DFT results

[MACE-MPA-0 (machine-learned potential)] zircon (ZrSiO4): atomic volume = 11.4 Å^3/atom; vs measured: volume = 10.94 Å³/atom (diffraction)